Computed values

[PBE+D3] tarapacaite (potassium chromate): computed minimum direct band gap = 2.97 eV
[PBE+D3] galena (PbS) in Fm-3m: static dielectric constant κ = 141.0 [measured: static permittivity = 175 (Lyddane-Sachs-Teller relation with measured phonon frequencies)]
[r2SCAN+rVV10, corrected for spin-orbit coupling] iridium trisilicide in P63mc: ΔH_f = 0.10 eV atom⁻¹
[PBE] cerium phosphate in P21/c: shear modulus of a randomly oriented polycrystal = 47.5 GPa, aggregate Young's modulus = 124 GPa, isotropic Poisson ratio ν = 0.300, elastic modulus C11 = 225 GPa, elastic modulus C12 = 69.5 GPa, elastic modulus C13 = 69.3 GPa [measured: shear modulus = 58 GPa (polycrystal), Young's modulus = 150 GPa (polycrystal)]
[PBE] B1 zirconium carbide: ΔH_f = -0.86 eV atom⁻¹ [measured: formation enthalpy = -44.4 kcal/mol, or -0.963 eV/atom (298 K)]
[AM05] Pd2HfIn in Fm-3m: cell length a = 6.495 Å [measured: a = 6.53 Å (polycrystal, powder XRD)]
[LC-ωPBE] RuIn3 in P42/mnm, at the r2SCAN geometry: computed E_g = 4.17 eV
[PBE0] double perovskite lanthanum magnesium titanate: computed E_g = 5.77 eV
[vdW-DF3-opt2] strontium germanate in Pm-3m: incompressibility = 174 GPa [measured: bulk modulus = 203 GPa (powder, synchrotron X-ray diffraction at 22-55 GPa)]
[r2SCAN+rVV10] MgCr2O4 in Cmcm: volume = 9.2 Å^3/atom [measured: MgCr2O4 (Fd-3m): volume = 10.33 Å³/atom (diffraction)]
[r²SCAN] phosphorus pentaselenide in P21/c: cohesive energy = 2.82 eV atom⁻¹
[HSE06+D3] iron pyroborate in P-1 (remark: D3 may have made this false): cell length a = 3.229 Å, unit-cell edge length b = 6.103 Å, unit cell dimension c = 9.309 Å, unit-cell parameter α = 104.21 deg, angle between the a and c axes = 90.48 deg, angle between the a and b axes = 91.84 deg [measured: a = 3.239, b = 6.168, c = 9.387 Å (single crystal, single-crystal X-ray diffraction, on the paper's own axes)]
[RPBE] Co2VGa in Fm-3m: magnetic moment per atom = 0.50 μ_B/atom [measured: saturation moment per atom = 0.4825 μB (L2_1 cubic full Heusler, 0 K, vibrating sample magnetometry)]
[HSE06+D3] DyVO4 in I41/amd: cell length a = 7.064 Å, unit cell dimension c = 6.223 Å [measured: a = 7.09, c = 6.27 Å (ZrSiO4 type)]
[revPBE+D3] ZnTa2O6 in P42/mnm: high-frequency dielectric constant ε_∞ = 5.52
[PBE+D3] tetragonal silver gallium sulfide: highest Γ phonon frequency (with NAC) = 383 cm⁻¹
[B3LYP] wulfenite (PbMoO4) in I41/a: highest Γ phonon frequency (with NAC) = 900 cm⁻¹
[r²SCAN] wurtzite beryllium oxide in P63mc, based on the r²SCAN-rVV10 crystal structure (remark: of the electrons alone, at long wavelengths): refractive index n = 1.72, optical birefringence = 0.0160 [measured: refractive index = 1.73, size of the birefringence = 0.015 (bromellite, at 589 nm)]
[OFR2] zinc-blende GaAs in F-43m: shear modulus of a randomly oriented polycrystal = 45.1 GPa, aggregate Young's modulus = 112 GPa, isotropic Poisson ratio ν = 0.246, elastic modulus C11 = 116 GPa, elastic modulus C12 = 52.7 GPa, elastic modulus C13 = 52.7 GPa [measured: shear modulus = 48.8 GPa (zincblende, isotropic polycrystal average), Young's modulus = 117 GPa, Poisson's ratio = 0.24, C11 = 118 GPa (cubic, single crystal, 298 K), C12 = 53.8 GPa (zinc blende, 300 K)]
[rev-vdW-DF2] Rb2In2(Te4O10)(TeO3)2 in P-1: volume = 17.4 Å^3/atom [measured: volume = 17.27 Å³/atom (298 K, diffraction)]
[r2SCAN+D3] B2 HfRu in Pm-3m: volume = 16.7 Å^3/atom [measured: volume = 16.77 Å³/atom (diffraction)]
[r2SCANh] magnesium oxide (remark: of the electrons alone, at long wavelengths): refractive index n = 1.71, optical birefringence = 0.000 [measured: refractive index = 1.74 (mean index)]
[PBE0] B1 zirconium nitride: cell length a = 4.562 Å [measured: a = 4.577 Å (fcc)]
[HSE06] La3Si2 in P4/mbm: cell length a = 7.931 Å, unit cell dimension c = 4.496 Å [measured: a = 7.87, c = 4.5 Å]
[PBE] europium manganite in Pnma: ΔH_f = -2.39 eV atom⁻¹
[r²SCAN] lithium nickel phosphate in Pnma: ΔH_f = -2.17 eV atom⁻¹
[r2SCAN0] CuAl2-type iron digermanide: ΔH_f = 0.20 eV atom⁻¹
[r2SCANh] distorted inverse spinel lithium copper vanadate: computed minimum direct band gap = 2.61 eV [measured: optical gap = 2.15 eV (single crystal, along b, ellipsometry on cooling)]
[r2SCAN0] chalcopyrite cadmium germanium arsenide: incompressibility = 68 GPa [measured: bulk modulus = 69.9 GPa (from the measured elastic constants of Hailing et al. 1982)]
[r2SCAN-L] hcp Mg in P63/mmc (remark: without LO-TO splitting): highest optical phonon frequency at Γ = 263 cm⁻¹ [measured: highest zone-centre phonon = 7.23 THz (hcp, 290 K, Γ3+ mode, from force-constant fit to measured phonon data)]
[RPA] tetragonal thallium indium diselenide in I4/mcm, based on the r²SCAN-rVV10 crystal structure: incompressibility = 30 GPa
[vdW-DF-cx] Pb3O4 in P42/mbc: computed E_g = 1.17 eV [measured: band gap = 2.14 eV (red lead)]